rhombohedral Li₂TaNbO₆ (space group R3, rhombohedral), Ni_{Li} (site 1 of 2), 1 of 8 replaced by PBE0 => computed max. energy gap near E_F 4.150 eV, computed occupied-unoccupied gap 0.000 eV, total spin moment m_s of the cell 1 Bohr magnetons, maximum spin magnetic moment on a single atom 1.637 Bohr magnetons
TiVO4 (space group Cmmm) by PBE => average DOS within approximately ±0.2 eV of the Fermi level 0.488 states/eV per atom, spin polarisation of the electronic states near the Fermi level 99.63 %, maximum spin magnetic moment on a single atom 0.953 Bohr magnetons
L12 YIn₃, V_{Y}×, 32-atom cell, In-rich growth conditions by PET-OMAD-S (machine-learned potential) => formation enthalpy 0.40 eV
monoclinic B₂PN (space group Cm, monoclinic) by r²SCAN => m_h* (harmonic average over directions) 0.466 mₑ
trigonal MgZnO₂ (space group P3m1, trigonal), (112̄0) surface plane, thickness t = 4.9 Å by r²SCAN => CBM depth below vacuum 3.18 eV
monoclinic BaNaCuO₂ (space group C2/c, monoclinic) by PBE => K_0 45 GPa
trigonal AuCuSb₂ (space group P3̄m1, trigonal), (101̄0) surface plane, thickness t = 3.7 Å by PBEsol (remark: doubtful) => average DOS within approximately ±0.2 eV of the Fermi level 0.226 states/eV per atom
orthorhombic HfNCl (hafnium chloronitride) (space group Pmmn, orthorhombic), 2D sheet, layer count 2 by HSE03 => computed lowest direct bandgap 3.047 eV [experiment: bulk HfNCl (R-3m): smallest direct gap = 4.0 eV (powder, optical spectroscopy)]
zinc-blende SiGe, Sb_{Si}, 1 of 16 replaced by PW91 (remark: doubtful: it includes the strain energy of another functional's geometry) => ΔE_sub 1.06 eV
rhombohedral Mg₂AsCl (space group R3m, rhombohedral), (112̄0) surface plane, thickness t = 4.4 Å by PBEsol => VBM depth below vacuum 5.38 eV
rhombohedral GeSb₂Se₂Te₂ (space group R3m, rhombohedral), Zn_{Sb} (site 2 of 2), 1 of 8 replaced by AM05 (remark: doubtful: it includes the strain energy of another functional's geometry) => ΔE_sub -0.17 eV
SrRu2As2 (space group I4/mmm), (100) surface, 4.2 Å film by r2SCAN+SOC => work function φ 4.37 eV